Computed values

crystal; symmetry; system; theory; volume [Å^3/atom]; observed
monoclinic SiSSe; C2/m, monoclinic; at 4 gigapascals; HSE06+D3; 22.4; -
tetragonal K2TlTaSe4; I-42m, tetragonal; -; rev-vdW-DF2; 31.7; -
rhombohedral Pb3ZnSe2Te2; R3m, rhombohedral; -; GFN1-xTB (tight binding); 27.0; -
trigonal SrLaPd2Sb2; P-3m1, trigonal; -; HSE06; 26.4; -
orthorhombic CdBeSSe; Pmn21, orthorhombic; +1.6% biaxial strain parallel to (001); PBEsol; 20.8; -
trigonal CoIr5Ni3; P31m, trigonal; -; PBEsol; 12.6; -
tetragonal HfIrGe2; P4/nmm, tetragonal; -; PET-OMat-S (machine-learned potential); 17.3; -
orthorhombic La2SSe2; Immm, orthorhombic; -; PBEsol; 32.6; -
trigonal CaMg5P4; P-3m1, trigonal; -; PBEsol+D3; 20.0; -
KAlS2; C2/c; -; PET-OMAD-S (machine-learned potential); 26.1; -
tetragonal BaMgO2; P4/nmm, tetragonal; at 12 gigapascals; rigid-ion Morse (force field); 13.7; -
tetragonal Zr2VC2N; I4/mmm, tetragonal; -; r²SCAN; 11.9; -
rhombohedral GaAlN2; R3m, rhombohedral; -0.5% axial strain in the [11-20] direction; PET-OMat-S (machine-learned potential); 11.2; -
ScAgCuIn; F-43m; -; HSE06; 18.0; -
orthorhombic Sn2OFBr; Cmme, orthorhombic; -; PBEsol; 19.7; -
tetragonal Mg3BN3; P4/mmm, tetragonal; at 12 gigapascals; r²SCAN; 9.8; Mg3BN3 (P63/mmc) at ambient pressure: volume = 12.46 Å³/atom (diffraction)
B2 VRu; Pm-3m; +3% uniaxial strain along [111]; r²SCAN; 13.5; unstrained VRu (Pm-3m): volume = 13.37 Å³/atom (diffraction)
CdAu2F8; C2/m; -; r2SCAN+rVV10; 14.7; CdAu2F8 (P4/mcc): volume = 15.55 Å³/atom (diffraction)
rhombohedral HfTiNbSe6; R3, rhombohedral; -; r2SCAN+D3(BJ); 22.9; -
TiPtS3Se; P3m1; -; optPBE-vdW; 20.4; -
orthorhombic Sr2YScPt4Zn2; C222, orthorhombic; -; MS0; 21.9; -
rhombohedral Ga3Al2PAs4; R3m, rhombohedral; -2.4% axial strain in the [11-20] direction; PBEsol; 21.9; -
Ga2PSb; Pmc21; -; HSE06; 24.3; -
cubic W5Mo3; Im-3m, cubic; -; r2SCAN+rVV10; 15.6; -